First-principles data

rev-vdW-DF2 predicts that SO3 (P21/c) (+2.25% shear strain between [001] and [010]) has an electron effective mass of 0.82 electron masses.

PBEsol predicts that TiNiGe half-Heusler has a lowest optical phonon at the zone centre (negative if imaginary) of 245.9 cm⁻¹, a mean electronic relative permittivity of 21.68, a long-wavelength refractive index (mean over directions) of 4.657 and a birefringence (extraordinary less ordinary index) of 0.000.

optB88-vdW predicts that orthorhombic Ca₂In (Pnma, orthorhombic) (biaxially strained by +1% in the (001) plane) has a density of states within about 0.4 eV of the Fermi level of 0.821 states/eV per atom, an energy relative to the unstrained cell of 1.188 meV/atom and a mean in-plane stress, positive in tension of 0.567 GPa.

TM predicts that tetragonal Zn₅In₂S₈ (I-4m2, tetragonal) (remark: doubtful: it includes the strain energy of another functional's geometry) has a formation energy of -0.7 eV per atom.

r2SCAN predicts that orthorhombic Ca₃CrN₃ (Cmcm, orthorhombic) (fixed Ca₃TiN₃ cell) has a density of states within about 0.4 eV of the Fermi level of 0.190 states/eV per atom, a spin polarisation near the Fermi level of 60.80 % and a largest spin moment on one atom of 0.941 μB.

GAM predicts that hexagonal Nb₂Fe₃Co (P6₃/mmc, hexagonal) (at 8 GPa) (remark: doubtful) has a volume of 13 Å³ per atom.

rVV10 gives ScAl2B5N8 (P3m1) a volume of 11 Å³ per atom.

PBEsol gives CuAl₂O₄ spinel (-1% [001] uniaxial strain) a volume of 9 Å³ per atom. In experiments on unstrained CuAl2O4 (Fd-3m), the volume is 9.33 Å³/atom (diffraction).

r2SCAN gives orthorhombic CoPd₂ (Cmcm, orthorhombic) a density of states within about 0.2 eV of the Fermi level of 0.651 states/eV per atom, a spin polarisation near the Fermi level of -69.32 %, a shear modulus (Hill average) of 64.65 GPa, a Young's modulus (Hill average) of 172.6 GPa, a largest spin moment on one atom of 2.294 μB and a Poisson's ratio (Hill average) of 0.335.

PBEsol gives Zr2GeSiO8 (I-4) (remark: doubtful) a hole mass (harmonic mean over directions) of 1.490 m_e.

MACE-MPA-0 (machine-learned potential) gives orthorhombic Al₅PAs₄ (Imm2, orthorhombic) a shear modulus (Hill average) of 37.25 GPa, a Young's modulus (Hill average) of 97.82 GPa, a Poisson's ratio (Hill average) of 0.313, a Vickers hardness (empirical estimate) of 5.625 GPa, a longitudinal speed of sound in a polycrystal of 6.353 km/s and a transverse speed of sound in a polycrystal of 3.315 km/s.

PBEsol gives trigonal RbCrS₂O₈ (P-3, trigonal) a volume of 14 Å³ per atom.

HSE06 predicts that tetragonal Sc₂Ni₉Ga (P4/mmm, tetragonal) (biaxially strained by -2.4% in the (001) plane) has a calculated band gap of 0.0 eV.

PET-OMat-S (machine-learned potential) predicts that monoclinic Zr₄CoPdP₂ (Pm, monoclinic) has a lowest optical phonon at the zone centre (negative if imaginary) of 96.30 cm⁻¹.

r2SCAN predicts that triclinic InAsS₃Se (P1, triclinic) has a formation energy of -0.3 eV per atom.

MACE-MPA-0 (machine-learned potential) predicts that Ba3CdO4 (Cmmm) has a bulk modulus of 48 GPa.

PBEsol predicts that monoclinic Fe₇Si₂O₁₂ (C2/c, monoclinic) has a volume of 10 Å³ per atom.

SevenNet-l3i5+D3(BJ) (machine-learned potential) gives C14H10N4 (P-1) a volume of 9 Å³ per atom. As measured, it has a volume of 9.92 Å³/atom (296 K, diffraction).

PBEsol gives CrV2Te4 (Cm) a mean distance from the Cr site to its 8 nearest neighbours of 2.819 Å.

HSE06 predicts that monoclinic ScMgAg₂Au₃ (C2, monoclinic) has a density of states within about 0.2 eV of the Fermi level of 0.351 states/eV per atom.

vdW-DF2 gives tetragonal LaV₂Si₂C (P4/mmm, tetragonal) a density of states within about 0.2 eV of the Fermi level of 0.711 states/eV per atom.

PBEsol gives KMgCuSe2 (P2/c) (remark: doubtful) a hole mass (harmonic mean over directions) of 1.126 m_e.

PBEsol gives monoclinic In₄Al₂NAs₅ (Pm, monoclinic) a volume of 24 Å³ per atom.

r2SCAN+D3(BJ) gives triclinic C₉H₅N (P-1, triclinic) (at 1 GPa) a longest distance from N to its first shell of neighbours of 1.336 Å and a change in volume of -7.626 %.

HSE06 gives triclinic BaSi₇P₁₀ (P1, triclinic) a calculated smallest direct gap of 1.491 eV.

PET-OMAD-S (machine-learned potential) predicts that hexagonal NbMoSeTe₃ (P-6m2, hexagonal) (remark: doubtful: it includes the strain energy of another functional's geometry) has a formation energy of -0.5 eV per atom.

r2SCAN gives Cr (Im-3m) (+1% biaxial strain in the (001) plane) a density of 7.591 g/cm³, a mean distance to the nearest neighbour of 2.454 Å, a shortest distance from Cr to its first shell of neighbours of 2.454 Å, a longest distance from Cr to its first shell of neighbours of 2.454 Å and a strain normal to the (001) plane of -0.564 %. Measurements on unstrained Cr (Im-3m) find a density of 7200 kg/m³ (at STP).

r2SCAN+D3(BJ)-ATM predicts that laitakarite (Bi₄Se₃) (+2.4% [11-20] uniaxial strain) has an energy relative to the unstrained cell of 2.837 meV/atom and a uniaxial stress, positive in tension of 1.221 GPa.

PBEsol gives tetragonal BaCdPt (P4/nmm, tetragonal) (biaxially strained by -1.2% in the (001) plane) a density of states within about 0.2 eV of the Fermi level of 0.351 states/eV per atom, an energy relative to the unstrained cell of 1.403 meV/atom and a mean in-plane stress, positive in tension of -0.667 GPa.

r2SCAN gives trigonal Ca₃OTe₂ (P-3m1, trigonal) an electron effective mass of 0.42 electron masses.

WC predicts that Ti5Ga2N3 (R-3m) has a density of states within about 0.2 eV of the Fermi level of 0.521 states/eV per atom.

PET-OMAD-S (machine-learned potential) gives Sc5Bi4Se (I4/m) a volume of 25 Å³ per atom.